Computed values

PBE+U gives orthorhombic Ba2CuFe2O5 (Immm) a lattice constant a of 3.668 Å, a lattice constant b of 4.286 Å and a lattice constant c of 18.64 Å.
Stillinger-Weber (force field) gives CdHg4S5 (R3m) a volume of 25.1 Å³ per atom.
PET-MAD-S 1.6 (machine-learned potential) gives monoclinic HfMo2N3 (C2/m) a shear modulus (Hill average) of 167.8 GPa, a Young's modulus (Hill average) of 418.2 GPa, a Poisson's ratio (Hill average) of 0.247, a longitudinal speed of sound in a polycrystal of 6.825 km/s, a transverse speed of sound in a polycrystal of 3.958 km/s and an elastic Debye temperature of 594.2 K.
LDA gives monoclinic ordered Mg0.5Zn0.5O (Cm) (ε_biax = -1.5% in the (001) plane) a volume of 11.4 Å³ per atom.
PBEsol predicts that monoclinic Ge2CO6 (C2) (ε_biax = +1.6% in the (001) plane) has an energy relative to the unstrained cell of 1.847 meV/atom and a mean in-plane stress, positive in tension of 1.807 GPa.
HSE06+D4 predicts that In4Al2P3As3 (Cm) has a calculated band gap of 1.56 eV.
In the lab, unstrained InS (Pnnm) shows a smallest direct gap of 2.45 eV (single crystal, 290 K, electroreflectance). B3PW91 gives hexagonal InS (P-6m2) (ε_biax = -1.5% in the (0001) plane) a calculated smallest direct gap of 2.173 eV.
In the lab, Mo (Im-3m) shows a plasma energy of 7.2 eV (295 K, Drude fit). In the lab, Mo (Im-3m) shows a product of resistivity and mean free path of 6.2 10⁻¹⁶ Ω m² (film, 295 K, by Fuchs' model, Fuchs-Sondheimer fit of resistivity against thickness). rev-vdW-DF2 predicts that bcc Mo has a density of states within about 0.2 eV of the Fermi level of 0.628 states/eV per atom, a mean Fermi velocity of 7.945 10⁵ m/s, a Drude plasma energy (mean over directions) of 8.750 eV and a resistivity times mean free path, ρλ (mean over directions) of 5.897 10⁻¹⁶ Ω m².
PBEsol gives orthorhombic Ru5CuAl6 (Cmmm) a density of states within about 0.4 eV of the Fermi level of 0.496 states/eV per atom.
r2SCAN gives orthorhombic PbSnSSe (Amm2) a longest distance from Pb to its first shell of neighbours of 3.017 Å.
PET-OMAD-S (machine-learned potential) predicts that rhombohedral Ti2ZrTa2Si5 (R3m) has a lowest optical phonon at the zone centre (negative if imaginary) of 81.44 cm⁻¹.
r2SCAN+D3(BJ) predicts that cubic KSrIn3P4 (P-43m) has a volume of 29.6 Å³ per atom.
HSE06@PBE predicts that an atomically thin sheet of GeBiSbS4 (strained +0.5% along both in-plane axes) has a calculated smallest direct gap of 1.340 eV.
PBEsol predicts that fct FePt has a lowest optical phonon at the zone centre (negative if imaginary) of 166.8 cm⁻¹.
LDA predicts that trigonal ordered SnS1.5Se0.5 (P3m1) (remark: doubtful: it includes the strain energy of another functional's geometry) has a formation energy of -0.46 eV per atom.
r2SCAN predicts that ZrCoBi (F-43m) (+4.5% biaxial strain in the (110) plane) has a hole mass (harmonic mean over directions) of 0.325 m_e, an energy relative to the unstrained cell of 50.55 meV/atom and a mean in-plane stress, positive in tension of 8.453 GPa.
PBE+D3 predicts that Ga2InAs2Sb (Cm) has a calculated band gap of 0.00 eV.
HSE06 gives α-BiB3O6 (C2) (-0.8% strain applied along the [001] axis) a calculated smallest direct gap of 5.742 eV.
HSE06@PBE predicts that tetragonal PbSrZrSnO6 (P4/mmm) (5 GPa) has a calculated smallest direct gap of 4.340 eV.
PBEsol gives trigonal ordered HgS0.25Se0.75 (P3m1) (same cell size and shape as Cd4SSe3) (remark: without LO-TO splitting) a highest zone-center phonon frequency of 255 cm⁻¹.
In experiments on Pt3Fe (Pm-3m), the ordered moment is 3.3 μB (for Fe, neutron diffraction). PBEsol predicts that L12 Pt3Fe (remark: not the ground state) has a density of states within about 0.2 eV of the Fermi level of 1.059 states/eV per atom, a mean Fermi velocity of 3.188 10⁵ m/s, a spin polarisation near the Fermi level of -35.46 % and a largest spin moment on one atom of 3.329 μB.
PET-OMAD-S (machine-learned potential) gives tetragonal BScN2 (P-4m2) a formation energy of -0.86 eV per atom.
PBEsol gives HfZrGe2O8 (Amm2) (on the lattice of HfZrTi2O8) a hole mass (harmonic mean over directions) of 2.043 m_e.
PBE predicts that Rb2AgCrF6 (Fm-3m) has a lattice constant a of 8.762 Å, a density of 4.391 g/cm³, a mean distance to the nearest neighbour of 2.225 Å, a shortest distance from F to its first shell of neighbours of 1.942 Å and a longest distance from F to its first shell of neighbours of 1.942 Å.
PBE gives Ho3Sc3MnP4 (P63mc) a lattice constant a of 8.689 Å and a lattice constant c of 6.596 Å.
B3LYP predicts that rhombohedral AgCu3O2 (R-3m) (8 GPa) has a calculated band gap of 2.30 eV.
CHGNet 0.3.0 (machine-learned potential) gives tetragonal BaPbNb2O6 (P4mm) (+2% (001) biaxial strain, out-of-plane dimension fixed) an energy relative to the unstrained cell of 9.631 meV/atom and a mean in-plane stress, positive in tension of 5.340 GPa.
rev-vdW-DF2 gives SnMoS4 (P-6m2) a lattice constant a of 3.386 Å, a lattice constant c of 12.07 Å, a density of 4.750 g/cm³ and a mean distance to the nearest neighbour of 2.512 Å.
HSE06@PBE predicts that hexagonal Na5AgTe3 (P-62m) has a calculated band gap of 1.35 eV.
RPBE predicts that CsCl-type RuSi (Pm-3m) (ε_biax = +1% in the (001) plane) (remark: doubtful: the k-mesh, or the interpolation on it, may be too coarse) has a density of states within about 0.2 eV of the Fermi level of 0.144 states/eV per atom.
PET-OMat-S (machine-learned potential) predicts that trigonal Sn2CdSeTe2 (P3m1) (same cell size and shape as Sn2GeSeTe2) has an elastic constant C11 of 46.42 GPa, an elastic constant C12 of 29.72 GPa, an elastic constant C13 of 14.35 GPa, an elastic constant C33 of 28.48 GPa and an elastic constant C44 of -3.07 GPa.
PBE+D3(BJ) gives TaMoS2Se2 (P-6m2) a lattice constant a of 3.285 Å, a lattice constant c of 12.36 Å, a density of 7.173 g/cm³, a mean distance to the nearest neighbour of 2.500 Å, a shortest distance from Se to its first shell of neighbours of 2.569 Å and a longest distance from Se to its first shell of neighbours of 2.569 Å.